Calculations on LaVBN [P4/nmm] with r2SCAN (remark: doubtful) yield an incompressibility of 144 GPa. Calculations on AlSb [F-43m] (+3% uniaxial strain along [110]) with PBEsol yield an incompressibility of 51 GPa. When unstrained AlSb (zincblende, F-43m) is measured, the bulk modulus is 58 GPa. With PBEsol, we obtain for Lu2ZrB6 [R-3m] an incompressibility of 208 GPa. With PBEsol, we obtain for M'-type TaYO$_{4}$ an incompressibility of 156 GPa. Calculations on NaTaN2 [R-3m] with PBEsol yield an incompressibility of 144 GPa. Calculations on K2Mg2SbP [Imma] with PBEsol yield an incompressibility of 25 GPa. Calculations on rock-salt SrS (at p = 2 GPa) with PBEsol yield an incompressibility of 62 GPa. In experiments on SrS (Fm-3m) at ambient pressure, the bulk modulus is 58 GPa (powder). With PBEsol, we obtain for ordered GaSb$_{0.75}$As$_{0.25}$ [P$\bar{4}$3m, #215] an incompressibility of 55 GPa.